## InGaS$_{2}$ (R3m), two-dimensional structure, 2 monolayers
DFT-LDA results
remark: doubtful
electron affinity: 5.17 eV

## α-plumbous oxide, two-dimensional structure, 2 monolayers
r2SCAN+rVV10 results
electron affinity: 2.16 eV

## MgCdS$_{2}$(11$\bar{2}$0) surface (P3m1), film thickness 10.2 Å
DFT (PBEsol) results
electron affinity: 3.90 eV

## Bi$_{2}$SeS$_{2}$ (Pm), two-dimensional structure, 1 layer thick
PBEsol+D3(BJ) results
remark: doubtful
electron affinity: 5.23 eV

## MgSiO3 (C2/m), (100) surface, 6.2 Å film
DFT (PBEsol) results
electron affinity: 2.87 eV

## zinc monosulfide, (10$\bar{1}$0) thin film, thickness ≈ 10 Å, Te substituted for the outermost S
PBEsol+U results
electron affinity: 3.46 eV

## AlAs, (110) film, about 10 Å thick, with Sb for the outermost As
DFT (PBE) results
electron affinity: 4.44 eV

## In$_{2}$SeS (P$\bar{3}$m1), two-dimensional structure, 1 layer thick
HSE06@PBE results
remark: doubtful
electron affinity: 4.34 eV

## ScAlN$_{2}$(11$\bar{2}$0) surface (R3m), film thickness 4.8 Å
vdW-DF-cx results
electron affinity: 2.55 eV

## corundum-type gallium sesquioxide(0001) surface, film thickness 6.7 Å
AM05 results
electron affinity: 3.95 eV
lab value: Ga2O3 (β): electron affinity 4 eV (bulk)

## Al2GaInSb4 (010) (Cm), 11.0 Å thick
DFT-LDA results
electron affinity: 4.26 eV

## CaF2 (Pnma), (010) surface, 7.3 Å film
vdW-DF-C09 results
electron affinity: 0.57 eV

## LiI (Fm-3m), (110) surface, 8.4 Å film
LAK results
electron affinity: 1.87 eV
lab value: LiI (Fm-3m): electron affinity 1.4 eV

## niobium(III) nitride(110) surface (I4$_{1}$md), film thickness 6.2 Å
PW91 results
electron affinity: 2.84 eV

## magnesium dicarbide(001) surface (I4/mmm), film thickness 16.9 Å
DFT (PBEsol) results
remark: doubtful: the cells may differ in a second way, such as a distortion that only some of them made, so their differences needn't come from the stated change
electron affinity: 4.88 eV

## MgZn$_{3}$S$_{2}$Se$_{2}$(11$\bar{2}$0) surface (P3m1), film thickness 8.0 Å
r2SCAN meta-GGA results
electron affinity: 3.42 eV

## tungsten(IV) sulfide, two-dimensional structure
HSE06 hybrid DFT results
electron affinity: 3.54 eV

## BaSnS2 (P21/c), (010) surface, 6.0 Å film
r2SCAN meta-GGA results
electron affinity: 1.62 eV

## YTeCl(11$\bar{2}$0) surface (P6$_{3}$mc), film thickness 8.5 Å
DFT (PBEsol) results
electron affinity: 3.58 eV

## wurtzite aluminum monophosphide(10$\bar{1}$0) surface (P6$_{3}$mc), film thickness 10.0 Å
PBE+D3(BJ) results
electron affinity: 3.88 eV

## silicon(IV) oxide(010) surface (Pna2$_{1}$), film thickness 7.1 Å
HSE06@PBE results
electron affinity: 4.00 eV
lab value: SiO2 (amorphous): electron affinity 0.9 eV (298 K)

## CaMg$_{2}$Sb$_{2}$(0001) surface (P$\bar{3}$m1), film thickness 14.9 Å
DFT (PBEsol) results
electron affinity: 2.80 eV

## orthorhombic stannous selenide (Pnma), two-dimensional structure, 2 monolayers
rev-vdW-DF2 results
electron affinity: 3.74 eV
lab value: SnSe (orthorhombic (GeS-type, Pnma)): electron affinity 4.03 eV ((100) face, photoemission plus optical absorption)

## BaTeS2 (P-421m), (100) surface, 3.6 Å film
r2SCAN meta-GGA results
electron affinity: 3.26 eV